As measured, MgSnO3 (phase not stated) has an optical gap of 3.38 eV (film, direct allowed, spray-deposited from 1:1 Mg:Sn solution, annealed at 500 C, Tauc plot).
Task: estimate the PBEsol+SOC result for ilmenite-type MgSnO3 (R-3).
Answer: theoretical band gap 2.9 eV

Q: What does r²SCAN+rVV10 give for CaMg₂I₆ (C2/m)?
A: The lattice parameter a is 18.45 Å, the cell length b is 4.247 Å, the cell parameter along the c axis is 8.595 Å, the crystallographic density Dx is 4.302 g/cm³, the nearest-neighbor distance averaged over all atoms is 2.951 Å and the lattice parameter β (conventional cell) is 103.0 °.

Q: What does DFT (LDA) give for In₈AuCu₃ (Pm3̄m)?
A: The theoretical band gap is 0.0 eV.

Task: estimate the DFT-HSE06 result for AuMgSrGe₂ (I4̄m2).
Answer: cell volume per atom 22 Å3/atom

Task: estimate the MACE-MPA-0 (machine-learned potential) result for PdMoGe (P6̄2m) (remark: doubtful: it relaxed to a cell whose proportions differ from the given one's by over 8%).
Answer: min. optical phonon freq. at Γ (imag. as negative) 63.31 cm^-1

Experimentally, unstrained MgGeO3 (Pbca) has a static permittivity of 6.8 (polycrystal, microwave dielectric measurement).
Q: What does DFT-PBEsol give for ilmenite-type magnesium metagermanate (uniaxial [0001] strain of -2%)?
A: The static relative permittivity is 11.

Task: estimate the OFR2 result for SrPb2Bi (P4/mmm) (remark: doubtful).
Answer: density of states within about 0.2 eV of the Fermi energy 0.576 states/eV per atom

In experiments on CuO (C2/c), the shear modulus is 47 GPa (polycrystal, measured elastic data extrapolated to full density) and the Young's modulus is 125 GPa (polycrystal, measured elastic data extrapolated to full density).
Q: What does PET-OMAD-S (machine-learned potential) give for CuO (P42/mmc)?
A: The Hill shear modulus is 17.06 GPa, the Hill-averaged Young's modulus is 49.32 GPa, the C11 is 198.9 GPa, the C12 is 79.14 GPa, the C13 is 139.6 GPa and the C33 is 339.0 GPa.

Experimentally, unstrained Bi4O7 (P-1) has a band gap of 1.89 eV (optical gap quoted from earlier work).
Task: estimate the DD-r²SCANH result for Bi₄O₇ (P1̄) (+3% (100) biaxial strain, out-of-plane dimension fixed).
Answer: theoretical band gap 2.6 eV

Q: What does PBEsol+SOC give for ScTlFr₂Cl₆ (Fm3̄m)?
A: The bulk modulus B0 is 22 GPa.

Task: estimate the DSH result for Cs2Sb2SeTe3 (P1).
Answer: theoretical minimum direct band gap 2.485 eV

Task: estimate the DFT-PBEsol result for TaNa₃Se₂Po₂ (Fmm2).
Answer: cell volume per atom 30 Å3/atom

Q: What does DFT-HSE06 give for NiWTi₂ (P4/mmm)?
A: The min. optical phonon freq. at Γ (imag. as negative) is 148.3 cm^-1.

Q: What does r²SCAN+SOC give for AuPd₆Pt (Fm3̄m)?
A: The heat of formation is 0.0 eV atom⁻¹.

Q: What does DFT-r2SCAN give for Cr₂Ge₂STe₃ (R3m)?
A: The density of states within about 0.2 eV of the Fermi energy is 0.279 states/eV per atom, the spin polarization ratio near the Fermi energy is 98.49 % and the largest atomic spin magnetic moment is 3.955 μ_B.

Q: What does vdW-DF3-opt1 give for atokite (SnPd₃) (biaxial ε∥ = +3%, (110) plane) (remark: without LO-TO splitting)?
A: The highest optical phonon frequency at Γ is 214 cm^-1.